DFT results

CdAg₂GeTe₃S (No. 1) (P1 order with 67% unlike pairs) was studied in r2SCAN, where its volume equals 29.7 Å³ per atom.
Within LDA, Ga3BN2Sb2 (Pm) is found to have a volume of 16.3 Å³ per atom.
Within PBEsol, Ti8Ru3Pd (P4/mmm) is found to have a volume of 14.9 Å³ per atom.
Ti₂Si₂WC₅ (No. 156) was studied in PET-OMat-S (machine-learned potential), where its volume equals 12.1 Å³ per atom.
TlErS₂ (No. 166) was studied in HISS, where its volume equals 25.8 Å³ per atom. In experiments on TlErS2 (R-3m), the volume is 25.43 Å³/atom (diffraction).
Within r2SCAN, AgLa₄Mg₃ (No. 123) is found to have a volume of 30.4 Å³ per atom.
Within r2SCAN+rVV10, Zn₂PbSrO₂S₂ (No. 156) (-1.2% uniaxial strain along [11-20]) is found to have a volume of 19.0 Å³ per atom.
Pb₂Co₄MnTi (No. 129) was studied in SevenNet-0 (machine-learned potential), where its volume equals 14.6 Å³ per atom.
Within PBEsol, ordered Hg₀.₅Zn₀.₅Te (No. 156) is found to have a volume of 31.2 Å³ per atom.
Within r2SCAN, austenite (elemental iron) is found to have a volume of 12.1 Å³ per atom. Measurements on Fe (Fm-3m) find a volume of 11.58 Å³/atom (diffraction).
Within vdW-DF2, cubic VSrO₃ is found to have a volume of 12.2 Å³ per atom. Measurements on it find a volume of 11.32 Å³/atom (diffraction).
RhFeBaO₆ (No. 149) (at 1.5 GPa) was studied in PBEsol (remark: doubtful), where its volume equals 13.5 Å³ per atom.
NiMo₄ (No. 69) was studied in r2SCAN, where its volume equals 14.7 Å³ per atom.
Within MACE-MPA-0 (machine-learned potential), CuPd₂CaSrGe₃ (No. 1) (+2% uniaxial strain along [001]) is found to have a volume of 20.8 Å³ per atom.
W2VSe4Te2 (P3m1) was studied in r2SCAN+D3(BJ), where its volume equals 22.7 Å³ per atom.
CuFeAg₂P₂O₈ (No. 81) (+3% uniaxial strain along [001]) was studied in revPBE0 (remark: doubtful: it relaxed to a cell whose proportions differ from the given one's by over 8%), where its volume equals 14.7 Å³ per atom.